Calculated properties

When Ga2InPAs2 (Imm2) is calculated with r²SCAN, the volume is 23.7 Å³/atom. We ran GGA-PBEsol on Na4BaAs2 (R-3m) and found that its volume is 26.6 Å³/atom. We ran r²SCAN on Pb2Si5C5Sn2 (R3m) and found that its volume is 17.1 Å³/atom. We ran rVV10 on C12H14N4O6Zn (P-1) (at 2 GPa) and found that its volume is 8.6 Å³/atom. In the lab, C12H14N4O6Zn (P-1) at ambient pressure shows a volume of 9.92 Å³/atom (293 K, diffraction). We ran GGA-PBEsol on CoPtAs (P4/nmm) and found that its volume is 13.5 Å³/atom. We ran HSE06 on NbPd2 (Immm) (-1.2% biaxial strain in the (001) plane) and found that its volume is 15.2 Å³/atom. When LaGe (P63/mmc) (started as NiAs type) is calculated with r²SCAN, the volume is 31.0 Å³/atom. As measured, LaGe (Cmcm) has a volume of 26.46 Å³/atom (diffraction). We ran GGA-PBEsol on MgHfNi4 (F-43m) (-1.2% biaxial strain in the (001) plane) and found that its volume is 12.7 Å³/atom. We ran PET-OMAD-S (machine-learned potential) on InGaS3 (P61) (at 4.5 GPa) and found that its volume is 20.7 Å³/atom. We ran r²SCAN on Ni7SnAl4 (P-3m1) and found that its volume is 12.2 Å³/atom. When Ca2LaInSi (I4mm) is calculated with r²SCAN, the volume is 29.7 Å³/atom. We ran PET-OMAD-S+D3(BJ) (machine-learned potential) on 2H-BaNiO3 (+2% biaxial strain in the (11-20) plane) and found that its volume is 13.0 Å³/atom. In the lab, unstrained BaNiO3 (P63/mmc) shows a volume of 13.20 Å³/atom (diffraction).